Volume: theory against experiment

Ba2TiGe2O8 (Cmm2). Measurements give 15.61 Å³/atom (diffraction). Calculations give 15.95 Å³/atom with hybrid DFT (HSE06), 15.67 Å³/atom with DFT-PBEsol and 15.84 Å³/atom with DFT (r2SCAN).

C2H6BiN9OS (P-1). Experiment gives 11.77 Å³/atom (298 K, diffraction). Calculations give 11.32 Å³/atom with r2SCAN+rVV10.

Tb2CuB8O16 (P21/c). In the lab it is 9.87 Å³/atom (diffraction). Calculations give 9.84 Å³/atom with r2SCAN+U and 9.84 Å³/atom with DFT (r2SCAN).

ScFe2 (Fd-3m). Experiment gives 14.53 Å³/atom (diffraction). Calculations give 14.01 Å³/atom with DFT-PBE, 13.34 Å³/atom with DFT-PBEsol and 14.54 Å³/atom with DFT (r2SCAN).

C3H5NO (P21/c). Measurements give 9.94 Å³/atom (113 K, diffraction), 8.79 Å³/atom (293 K, diffraction), 8.33 Å³/atom (diffraction) and 9.04 Å³/atom (diffraction). Calculations give 9.28 Å³/atom with r2SCAN+rVV10.

C4H18Cl3GdN6O8 (C2/c). Experiment gives 10.83 Å³/atom (293 K, diffraction). Calculations give 10.31 Å³/atom with r2SCAN+rVV10.

TlZnP3O9 (Pbcm). In the lab it is 14.10 Å³/atom (diffraction). Calculations give 14.24 Å³/atom with DFT (r2SCAN).

C5H6N10O (P-1). Experiment gives 9.53 Å³/atom (170 K, diffraction). Calculations give 9.11 Å³/atom with r2SCAN+rVV10.

YbGa4 (I4/mmm). Experiment gives 20.07 Å³/atom (diffraction). Calculations give 19.36 Å³/atom with DFT (r2SCAN).

Ba2LaCu2TaO8 (P4/mmm). In the lab it is 13.55 Å³/atom (diffraction). Calculations give 13.3 Å³/atom with DFT-PBEsol, 13.59 Å³/atom with hybrid DFT (HSE06) and 13.59 Å³/atom with DFT (r2SCAN).

Sr3In11 (Immm). Measurements give 28.10 Å³/atom (170 K, diffraction). Calculations give 27.86 Å³/atom with r2SCAN+rVV10 and 28.45 Å³/atom with DFT (r2SCAN).

Co2Zn11 (I-43m). Experiment gives 13.86 Å³/atom (296 K, diffraction). Calculations give 13.87 Å³/atom with SevenNet-l3i5 (machine-learned potential), 13.08 Å³/atom with DFT-PBEsol and 13.27 Å³/atom with DFT (r2SCAN).